| crystal | symmetry | case | experimental value | functional | remark | result |
|---|---|---|---|---|---|---|
| TiMo3Se5Te3 | P1 | neutral Se interstitial, 24-atom cell, from the pure elements | - | LDA | doubtful: it includes the strain energy of another functional's geometry | defect formation energy 1.07 eV |
| Y₆AlTe₂ | P6̄2m, hexagonal | neutral tellurium interstitial, supercell of 27 atoms | - | r2SCAN+SOC | - | density of states within about 0.4 eV of the Fermi level 0.843 states/eV per atom |
| CaRuCoSi₂(100) surface | I4̄m2, tetragonal | film 12.0 angstroms in thickness | - | r2SCAN | - | work function 4.21 eV |
| TaWMo₂C₄(112̄0) surface | P3m1, trigonal | film 4.4 angstroms in thickness | - | r2SCAN+SOC | - | density of states within about 0.2 eV of the Fermi level 0.551 states/eV per atom |
| Ga3AlN4 | R3m | - | Ga3AlN4 (alloy, P63mc): band gap = 3.95 eV (film, 106 nm, 300 K, spectroscopic ellipsometry) | HSE06 | - | calculated smallest direct gap 3.441 eV |
| Au2CuIn2Sn | P-4m2 | Pb substituting for In (4-fold site), 1 in 8 | - | HSE06 | - | density of states within about 0.4 eV of the Fermi level 0.319 states/eV per atom |
| Hf₂CoSn(100) surface | P2₁/m, monoclinic | film 5.4 angstroms in thickness | - | r2SCAN+rVV10 | - | density of states within about 0.2 eV of the Fermi level 0.719 states/eV per atom |
| CaPtH₄ | - | film, in (001) orientation,, roughly 10 angstroms thick, using the ordered phase's crystallographic axes | - | LDA | - | ionization potential 6.20 eV |